{"compound": "nickel bromide (NiBr2)", "system": "sheet, bilayer, one layer rotated by 180°, Br directly above Br", "method": "LDA", "highest spin magnetic moment among all atomic sites [Bohr magnetons]": 1.338}
{"compound": "Bi2AlRuO6", "space_group": "R3", "system": "1 + 1 superlattice", "method": "r2SCAN", "highest spin magnetic moment among all atomic sites [Bohr magnetons]": 0.763}
{"compound": "2H-BaMnO3", "space_group": "P63/mmc", "method": "PBE+U", "remark": "not the ground state", "highest spin magnetic moment among all atomic sites [Bohr magnetons]": 3.009, "experimental value": "ordered moment 1.31 μB (for Mn, 1.7 K, neutron powder diffraction)"}
{"compound": "tetragonal titanium gallium aluminum arsenide (TiGaAl2As4)", "space_group": "P-4m2", "method": "r2SCAN", "highest spin magnetic moment among all atomic sites [Bohr magnetons]": 0.810}
{"compound": "trigonal cadmium manganese sulfide (CdMnS2)", "space_group": "P3m1", "method": "PBE", "highest spin magnetic moment among all atomic sites [Bohr magnetons]": 4.233}